- ordered Si0.5Ge0.5 (space group P3m1), (0001) in-plane biaxial strain of +1.5%: PET-MAD-S 1.6 (machine-learned potential) atomic volume 21.9 Å3/atom
- MgCd3Hg2Se6 (space group P3m1): DFT (LDA) atomic volume 27.5 Å3/atom
- Ru2HfAs2 (space group I4/mmm): PET-MAD-S 1.6 (machine-learned potential) atomic volume 16.3 Å3/atom
- rock-salt NaF (space group Fm-3m), -3% biaxial strain in the (111) plane: DFT-r2SCAN atomic volume 11.6 Å3/atom; vs expt.: unstrained NaF (Fm-3m): volume 12.49 Å³/atom (341 K, diffraction)
- FeRh2In (space group R-3m), +2% biaxial strain in the (0001) plane: DFT-HSE06 (remark: not the ground state) atomic volume 15.3 Å3/atom
- In2Ge2O7 (space group Fd-3m): DFT-HSE06 atomic volume 10.4 Å3/atom; vs expt.: In2Ge2O7 (C2/m): volume 12.73 Å³/atom (300 K, diffraction)
- B1 indium mononitride, +0.5% uniaxial strain parallel to [111]: DFT-r2SCAN atomic volume 12.6 Å3/atom; vs expt.: unstrained InN (P63mc): volume 15.39 Å³/atom (diffraction)
- CuLi3 (space group Pmm2): SOGGA atomic volume 14.5 Å3/atom
- NiZnYGe2 (space group F222): DFT-HSE06 atomic volume 16.8 Å3/atom
- CdSn4S3Se2 (space group I4mm): DFT-HSE06 atomic volume 25.6 Å3/atom
- MnLa2O4 (space group I4/mmm), under an applied pressure of 16 GPa: DFT-r2SCAN atomic volume 13.2 Å3/atom
- CoNiAgAl (space group Pmm2): DFT-PBEsol atomic volume 12.7 Å3/atom